Simulation summary

We ran DFT-HSE06 on KV4O10 (Cmcm) and found that its lattice constant a is 3.620 Å, its lattice constant b is 11.449 Å and its lattice constant c is 19.437 Å. Experimentally, it has a = 3.678, b = 11.612, c = 18.633 Å (diffraction, on the paper's own axes). When scheelite-type sodium metaperiodate (I4$_{1}$/a, #88) is calculated with revPBE, the lattice constant a is 5.561 Å and the lattice constant c is 12.913 Å. In experiments on NaIO4 (I41/a), a = 5.32, c = 11.93 Å (scheelite type). When alpha-niobium(IV) oxide (I4$_{1}$/a, #88) is calculated with r2SCAN+D3, the lattice constant a is 13.694 Å and the lattice constant c is 5.978 Å. As measured, it has a = 13.71, c = 5.985 Å (tetragonal, superstructure cell of rutile type). When thenardite-type cadmium orthosilicate is calculated with optB88-vdW, the lattice constant a is 6.058 Å, the lattice constant b is 9.885 Å and the lattice constant c is 11.938 Å. In the lab, it shows a = 6.011 Å (single crystal, single-crystal X-ray diffraction, on the paper's own axes). When lead hafnium oxide (Pbam, #55) is calculated with B3LYP (remark: of the electrons alone, at long wavelengths), the refractive index is 2.26 and the birefringence is 0.0416. We ran DFT (LDA) on NdAlGe (I4$_{1}$md, #109) and found that its formation energy is -0.74 eV per atom. When CsGdZnTe$_{3}$ (Cmcm, #63) is calculated with B3LYP (remark: in its own antiferromagnetic order), the magnetic moment is 0.00 μB per atom. We ran HSEsol on dimagnesium silicide (Fm-3m, #225) and found that its TO phonon at Γ is 286 cm⁻¹. Experimentally, it has a zone-centre TO phonon of 278 cm⁻¹ (infrared absorption maximum). When PrRu4P12 (Im-3) is calculated with MS2, the volume is 15.4 Å³ per atom. We ran DFT (LDA) on zircon dysprosium orthovanadate and found that its bulk modulus is 157 GPa. When it is measured, the bulk modulus is 118 GPa (powder, high-pressure X-ray diffraction in boron nitride). We ran r2SCAN+rVV10 on ThCr2Si2-type LaPd$_{2}$As$_{2}$ and found that its longitudinal speed of sound is 4.51 km/s, its transverse speed of sound is 2.25 km/s and its Debye temperature is 278 K. When it is measured, the Debye temperature is 261 K (ThCr2Si2 type, collapsed tetragonal, calorimetric). When tetragonal potassium azide (I4/mcm, #140) is calculated with r2SCANh, the theoretical least direct gap is 5.45 eV. When chromous fluoride (P2$_{1}$/c, #14) is calculated with PBE+D3 (remark: D3 may have made this false), the volume is 13.2 Å³ per atom. Experiment gives it a volume of 12.96 Å³/atom (diffraction). When α-BiB3O6 (C2) is calculated with rVV10, the isotropic shear modulus is 30.3 GPa, the isotropic Young's modulus is 75.2 GPa, the isotropic Poisson's ratio is 0.242, the elastic constant C11 is 220 GPa, the elastic constant C12 is 64.6 GPa and the elastic constant C13 is 67.9 GPa. When thorium oxide selenide (P4/nmm, #129) is calculated with LAK, the volume is 19.9 Å³ per atom. Experimentally, it has a volume of 18.88 Å³/atom (100 K, diffraction). We ran r2SCAN0 on KEuGeS4 (P21) and found that its theoretical least direct gap is 2.10 eV. As measured, it has a band gap of 1.71 eV. When Ti$_{2}$GeC MAX phase (P6$_{3}$/mmc, #194) is calculated with optB88-vdW, the elastic constant C33 is 291 GPa, the elastic constant C44 is 115 GPa and the elastic constant C66 is 102 GPa. When KAg$_{2}$SbS$_{3}$ (P-1, #2) is calculated with DFT-r2SCAN, the formation energy is -0.55 eV per atom. We ran r2SCAN+D3 on KOs$_{2}$O$_{6}$ (Fd-3m, #227) and found that its longitudinal speed of sound is 5.92 km/s, its transverse speed of sound is 3.47 km/s and its Debye temperature is 473 K. As measured, KOs2O6 (Fd-3m) has a Debye temperature of 280 K (β-pyrochlore). We ran BEEF-vdW on zircon-type scandium(III) phosphate and found that its theoretical least direct gap is 4.65 eV. When Au$_{2}$HfAl (Fm-3m, #225) is calculated with B3LYP, the formation energy is -0.52 eV per atom. When ScRh$_{3}$ (Pm-3m, #221) is calculated with DFT-r2SCAN, the lattice constant a is 3.896 Å. In the lab, it shows a = 3.903 Å (polycrystal). When corundum (aluminum(III) oxide) is calculated with B3LYP, the elastic constant C33 is 494 GPa, the elastic constant C44 is 137 GPa and the elastic constant C66 is 163 GPa. When Al2O3 (R-3c) is measured, the C33 is 496 GPa (sapphire, single crystal), the C44 is 146.8 GPa (corundum, 298 K) and the C66 is 167 GPa (trigonal, single crystal). When sulvanite Cu3NbS4 (P-43m) is calculated with DFT-HSE06, the formation energy is -0.74 eV per atom.